Computed values

DFT-HSE06 run on ZrS2 (Pca21) finished: computed energy band gap = 1.78 eV [experiment: ZrS2 (phase not stated): band gap 1.68 eV (indirect)]
DFT-PBE run on ordered Ta0.5Nb0.5N(11-20) (P-6m2, #187), 4.4 Å thick finished: electronic DOS in a window of about ±0.2 eV centered on the Fermi energy = 0.861 states/eV per atom
DFT-PBE run on C54 TiGe2(010) (Fddd, #70), 10.8 Å thick finished: specific surface energy = 1.28 J/m²
DFT-r2SCAN run on ordered W0.75Mo0.25Si2 (P2/m, #10), Mn_W center (site 1 of 2), 1 out of 6 finished: electronic DOS in a window of about ±0.4 eV centered on the Fermi energy = 0.131 states/eV per atom, spin polarization around the Fermi energy = 29.71 %, total magnetic moment per cell = 0.985 Bohr magnetons, largest on-site spin moment = 1.342 Bohr magnetons
r²SCAN+SOC run on Cu3Sn (P63/mmc, #194), Zn_Sn center, 1 out of 6 finished: electronic DOS in a window of about ±0.4 eV centered on the Fermi energy = 0.274 states/eV per atom
DFT-HSE06 run on In6P4SbAs (C222, #21) finished: computed energy band gap = 0.78 eV
DFT-PBE run on SnPtSe4 (P-3m1, #164), Fe_Sn center, 1 out of 4 (remark: doubtful) finished: electronic DOS in a window of about ±0.4 eV centered on the Fermi energy = 0.311 states/eV per atom
DFT (LDA) run on MnCoB4 (Pmm2), (110) surface, 7.1 Å film finished: electronic DOS in a window of about ±0.2 eV centered on the Fermi energy = 0.431 states/eV per atom
HSE06@PBE run on NaNO2 (Imm2), (100) surface, 8.9 Å film finished: computed min. direct gap = 4.391 eV [experiment: bulk NaNO2 (Imm2): optical gap 3.22 eV (77 K, optical absorption onset)]
DFT (LDA) run on IrPtSi2(010) (Pmc21, #26), 18.2 Å thick finished: electronic DOS in a window of about ±0.2 eV centered on the Fermi energy = 0.184 states/eV per atom
MACE-MPA-0+D3(BJ) (machine-learned potential) run on ordered W0.5Mo0.5Se2 (C2/m, #12), atomically thin sheet, layer count 2 finished: cleavage energy = 0.51 J/m²
DFT-PBEsol run on MnNiTe2 (R-3m), (11-20) surface, 3.8 Å film (remark: doubtful) finished: mean nearest-neighbor separation = 2.509 Å, geometric slab thickness excluding atomic radii = 2.592 Å, separation of the closest pair of atoms = 2.483 Å
DFT-HSE06 run on MgSnAs2, slab model of the (11-20) surface, roughly 9 angstroms thick, using the ordered phase's crystallographic axes, outermost arsenic atoms replaced by antimony finished: electron affinity = 4.44 eV
PET-MAD-S 1.6 (machine-learned potential) run on ordered Sn0.5Si0.5O2 (Cmmm, #65) finished: cell volume per atom = 9.9 Å3/atom
DFT-PBEsol run on TiNiSi (F-43m), Rh substituting for Ni, 1 in 8 finished: lattice parameter a = 5.554 Å, mean dopant-site bond length (CN = 8) = 2.461 Å, ΔV_atom/V_atom = 2.051 %
optB88-vdW run on HfTiPtSe6 (P3m1, #156), Pt_Ti (q = 0) center, 36-atom host supercell, chemical potentials taken from the elemental phases (remark: doubtful: it includes the strain energy of another functional's geometry) finished: formation energy = 2.86 eV
rev-vdW-DF2 run on W2SSe3 (P2/m), sheet, 1 layer (remark: doubtful: it includes the strain energy of another functional's geometry) finished: formation energy = -0.57 eV atom⁻¹
DFT-r2SCAN run on Cd2HgS2Te(11-20) (P3m1, #156), 8.6 Å thick finished: ionisation energy = 5.66 eV
DFT (LDA) run on MgAg(11-20) (R-3m, #166), 4.5 Å thick finished: mean nearest-neighbor separation = 2.779 Å, geometric slab thickness excluding atomic radii = 3.114 Å, separation of the closest pair of atoms = 2.689 Å
DFT-PBEsol run on FePd(11-20) (R-3m, #166), 5.4 Å thick finished: work function Φ = 4.53 eV
DFT-PBEsol run on Ti2NbN3(001) (I4/mmm, #139), 19.2 Å thick finished: electronic DOS in a window of about ±0.2 eV centered on the Fermi energy = 0.426 states/eV per atom
DFT-PBE run on HfTa3C4 (R-3m), neutral Hf-on-Ta antisite, under +3% of biaxial strain in the (111) plane, 32-atom cell finished: electronic DOS in a window of about ±0.4 eV centered on the Fermi energy = 0.309 states/eV per atom
LAK run on Hf5ZrC6 (C2/m, #12), v_C (q = 0) center (next to 4 Hf and 2 Zr), 24-atom host supercell, chemical potentials taken from the elemental phases (remark: doubtful: it includes the strain energy of another functional's geometry) finished: formation energy = 1.57 eV
DFT-PBE run on CdZnSn2O6 (R3) finished: lattice parameter a = 5.478 Å, lattice parameter c = 14.70 Å
DFT-PBEsol run on TiSi (Cmmm, #65), Hf_Ti center, 1 out of 16 finished: lattice parameter a = 3.625 Å, unit-cell edge length b = 4.162 Å, lattice parameter c = 3.793 Å, mean dopant-site bond length (CN = 12) = 2.790 Å, ΔV_atom/V_atom = 1.365 %
rev-vdW-DF2 run on SbBN2 (P3m1) (remark: doubtful) finished: lattice parameter c = 15.06 Å
PBEsol0 run on Hf2TiVO8 (Pm, #6), Va_O (q = 0) center (site 6 of 8), 24 atoms per supercell (remark: doubtful) finished: computed largest energy gap near the Fermi level = 2.044 eV
PBE+D3(BJ) run on ordered Ge2.5Si0.5N4 (Pm, #6) finished: computed largest energy gap near the Fermi level = 2.568 eV, computed electronic gap between occupied and empty levels = 2.568 eV
DFT-PBE run on beta-AgMgSb (P4/nmm), neutral Ag vacancy, 24-atom cell finished: electronic DOS in a window of about ±0.4 eV centered on the Fermi energy = 0.308 states/eV per atom
DFT (LDA) run on Fe4O3F5 (Amm2), neutral O vacancy (site 3 of 3), 24-atom cell finished: electronic DOS in a window of about ±0.4 eV centered on the Fermi energy = 0.613 states/eV per atom, total magnetic moment per cell = 0.044 Bohr magnetons, largest on-site spin moment = 3.574 Bohr magnetons
DFT-PBEsol run on Pb2ZrHfO6 (R3m) finished: computed energy band gap = 2.99 eV
DFT-PBEsol run on Ta3Si5Ge (C2, #5) finished: electronic DOS in a window of about ±0.4 eV centered on the Fermi energy = 0.301 states/eV per atom, ΔH_mix relative to TaSi2 (P6222) and TaGe2 (P6222) = 10.50 meV atom⁻¹